At the N12 level, a (101̄0)-oriented surface of Au3 Co2 Hf3 (P6̄2m, hexagonal) (6.0 Å thick) shows a theoretical band gap E_g of 0.00 eV. According to WC, Rh1 Sn2 (I4/mcm, tetragonal) has a DOS within ~0.4 eV of E_F of 0.390 states/eV per atom. According to r²SCAN, the (010) surface of RuCo5Al6 (Cmmm) (12.1 Å film) has an average nearest-neighbor distance ⟨d_NN⟩ of 2.437 angstrom, an extent of the slab's atomic coordinates along the surface normal of 10.25 angstrom and a minimum distance between any two atoms of 2.386 angstrom. At the r2SCAN+rVV10 level, a (100)-oriented surface of N2 O1 Zr2 (I4/mmm, tetragonal) (10.0 Å thick) shows an electron affinity χ of 2.41 eV. At the r2SCAN+rVV10 level, a (010)-oriented surface of Al2 As3 Ga3 Sb2 (Cm, monoclinic) (4.1 Å thick) shows a surface energy per unit area of 0.65 J m-2. According to GGA-PBEsol, the point defect Cd(W) (6-fold site) in W₅Si₃ (pentatungsten trisilicide) (C2/c, monoclinic) (site fraction 1/20) has a substitution energy E_sub of 2.94 eV. According to HSE, a (110)-oriented surface of Ag1 La2 O1 P2 (C2/m, monoclinic) (4.0 Å thick) has an average nearest-neighbor distance ⟨d_NN⟩ of 2.341 angstrom, an extent of the slab's atomic coordinates along the surface normal of 2.692 angstrom and a minimum distance between any two atoms of 2.212 angstrom. According to HSE, a (001)-oriented surface of Ni1 P1 Sc1 (Pnma, orthorhombic) (10.5 Å thick) has a theoretical band gap E_g of 0.00 eV. At the r²SCAN level, Cl substituting for Se (site 3 of 4) in Ti2WMoSe8 (Imm2) (1 in 16) (remark: doubtful: it includes the strain energy of another functional's geometry) shows a substitution energy E_sub of -0.98 eV. At the HSE level, the (010) surface of CdSiPAs (Cc) (8.1 Å film) shows a surface energy per unit area of 0.68 J m-2. At the mBEEF level, the point defect Ge(Si) (site 3 of 3) in Mo1 Si4 Ti3 (Cmc2₁, orthorhombic) (6.25% Ge substitution) shows a DOS within ~0.4 eV of E_F of 0.558 states/eV per atom. At the r2SCAN+SOC level, a neutral Pd-on-Sn antisite in CaPd2Sn (Pmmn) (32-atom cell, from the pure elements) (remark: doubtful: it includes the strain energy of another functional's geometry) shows a formation enthalpy of 1.22 eV. At the HSE level, Ni substituting for Pd in PdTe2 (P-3m1) (1 in 9) shows a DOS within ~0.4 eV of E_F of 0.362 states/eV per atom. At the PET-OMAD-S (machine-learned potential) level, the point defect Va(Mg)⁰ (next to 10 Mg and 2 Sn) in Mg14 Sn1 Y1 (P6̄m2, hexagonal) (32-site supercell, all Δμ = 0 relative to the elemental phases) shows a formation enthalpy of 0.74 eV. According to HSE, a (101)-oriented surface of Ca3 N6 W2 (I4/mmm, tetragonal) (7.6 Å thick) (remark: doubtful: it includes the strain energy of another functional's geometry) has a surface energy per unit area of 0.94 J m-2. At the GGA-PBEsol level, the point defect Cr(Ti)⁰ in Cr1 Cu2 S8 Ti3 (R3̄m, rhombohedral) (28-site supercell) (remark: not the ground state; doubtful) shows a spin polarization near E_F of 1.89 % and a total spin magnetic moment of the cell of 8.389 μ_B. According to HSE, AgAt (silver astatide) (F4̄3m, cubic) has a theoretical band gap E_g of 1.48 eV. According to r²SCAN, Fe substituting for Al in Ca3AlO (Pm-3m) (12.5% Fe) (remark: doubtful) has an average distance from the impurity site to the 12 nearest atoms of 3.423 angstrom. At the HSE level, a (112̄0)-oriented surface of Ru4 Ti3 W1 (R3̄m, rhombohedral) (4.3 Å thick) shows a WF of 4.48 eV. According to mBEEF, the point defect Se(Te) (next to 4 Zn) in Hg1 S2 Te1 Zn2 (P3m1, trigonal) (site fraction 1/8) has a theoretical HOMO-LUMO energy gap ΔE_HL of 0.000 eV. At the HSE level, the (100) surface of Hf4NiGe (I422) (12.9 Å film) shows a DOS within ~0.2 eV of E_F of 0.723 states/eV per atom. At the WC level, a (100)-oriented surface of Al2 Au1 Zr2 (P4/mbm, tetragonal) (9.8 Å thick) shows a WF of 3.46 eV. At the GGA-PBEsol level, a (110)-oriented surface of Cd1 S1 Se1 Zn1 (Pmn2₁, orthorhombic) (14.0 Å thick) shows a theoretical band gap E_g of 1.47 eV. Measurements on Cd0.5Zn0.5S0.5Se0.5 (wurtzite, P63mc) find a band gap of 2.43 eV (film, 300 K, optical transmission). At the GFN1-xTB (tight binding) level, C2 Ge3 Si4 Sn1 (Cm, monoclinic) shows a DOS within ~0.4 eV of E_F of 0.218 states/eV per atom.